DFT results

K2CdO2 in Pbcn, No. 60 by G0W0 with spin-orbit coupling → calculated electronic band gap 3.26 eV
K5Au3Hf4O12 in P-62m by HSE06 → calculated electronic band gap 2.80 eV
CoFeN2 (1 0 0) in P-4m2, No. 115 by r2SCAN → specific surface energy 1.43 J/m²
Sc5AsSe4 in Immm, No. 71 by r2SCAN → ρ_calc 5.01 g/cm^3, formation energy ΔEcp relative to the most competing phases 20 meV/atom, cohesive energy Ec 5.10 eV atom⁻¹, density of states at the Fermi energy 0.54 per eV per atom
SrTa2O6 in P-31m, ion: Mn2+, site: Sr by a hybrid's calculation of manganese's light (HSE06 ΔSCF on r2SCAN+U's structure, scaled to measurement) → emission energy Eem of Mn²⁺ 2.53 eV
λ-Ta2O5 (0 1 0), on: cation by r2SCAN → adsorption energy for H2O bound to a cationic metal or metalloid centre -1.09 eV, adsorption energy for NH3 bound to a cationic metal or metalloid centre -1.30 eV, H2O adsorption energy minus NH3 adsorption energy on a metal/metalloid cation 0.21 eV
La2Pt in Pnma, (201) surface by r2SCAN → specific surface energy 0.70 J/m²
Ba4Ca8H21F3 in P-62m, No. 189 by r2SCAN → ρ_calc 3.06 g/cm^3, formation energy ΔEcp relative to the most competing phases 60 meV/atom, cohesive energy Ec 3.17 eV atom⁻¹
NaZnN in I4/mmm, No. 139 by r2SCAN+rVV10 → shear modulus μ 20 GPa, E 52 GPa
Ta4Pt3Te6S8 in P-3, No. 147 by r2SCAN (remark: the magnetic order is undecided) → magnetic moment per atom 0.00 μB/atom
MgGeV2O8 in C2/m, No. 12 by HSE06 → volume 11.7 Å³/atom
Cs2Co3Sb3 in P6_3/mcm, No. 193 by r2SCAN+rVV10 → shear modulus μ 17 GPa, E 45 GPa
LiSiSe2 in P-1 by r2SCAN → calculated electronic band gap 2.28 eV
SbSeBr in P21/m by r2SCAN+D4 → shear modulus μ 7 GPa, E 18 GPa
Cu2MgTe2 in P-3m1, No. 164 by r2SCAN → volume 21.8 Å³/atom
K2LiV5O14·5H2O in P-1, No. 2 by r2SCAN → volume 10.6 Å³/atom
CsTi2W5Bi in P4/nmm, No. 129 by r2SCAN+rVV10 → volume 22.0 Å³/atom
Ta36AuSi17C18 in R3m, No. 160 by r2SCAN → ρ_calc 12.39 g/cm^3, formation energy ΔEcp relative to the most competing phases 82 meV/atom, cohesive energy Ec 7.59 eV atom⁻¹, density of states at the Fermi energy 0.30 per eV per atom
Hf4WC5 in P6_3/mmc, No. 194, Cu at infinite dilution by r2SCAN → solution energy of Cu 2.80 eV, solution energy of Cu referenced to its chemical potential at saturation 2.80 eV, Cu impurity relaxation volume Ω_rel 10.7 Å³, ΔH_sol(saturation) − ΔH_sol(elemental reference) 0.00 eV
Zn3V2O8 in P4332 by r2SCAN → volume 11.1 Å³/atom
Li8TlPb2BiO12 in P2, No. 3 by G0W0 with spin-orbit coupling → calculated electronic band gap 2.21 eV
Cs2PbHf2O6 in P21 by r2SCAN → volume 18.9 Å³/atom
AcGe2 (21-30) in P6/mmm, No. 191 by r2SCAN+rVV10 (remark: perhaps lowered by a distortion) → specific surface energy 0.76 J/m²
Ti12Ni36C in P4mm, No. 99, without spin polarization by r2SCAN → ρ_calc 8.07 g/cm^3, cohesive energy Ec 5.11 eV atom⁻¹, density of states at the Fermi energy 0.393 per eV per atom
Sc4GeSi2Te in Cmcm, No. 63 by r2SCAN+rVV10 → bulk modulus 76 GPa
LiCaLuMg3N4 in Pc, No. 7 by r2SCAN → magnetic moment per atom 0.00 μB/atom
HfSnO3 in R-3, No. 148 by r2SCAN → volume 18.0 Å³/atom
BaCuH in P6_3/mmc, No. 194 by r2SCAN → shear modulus μ 13 GPa, E 35 GPa
CsPt3S4 in P6/mmm, No. 191 by PBEsol → volume 26.4 Å³/atom
SrLaZnTaO6 (1 0 1) in P2_1, No. 4 by r2SCAN → specific surface energy 1.19 J/m²
YSc4SbAs4 in I4/m, No. 87 by r2SCAN → magnetic moment per atom 0.00 μB/atom
Ho3Pt2 (2 1 1) in P4/mbm, No. 127 by r2SCAN → specific surface energy 1.22 J/m²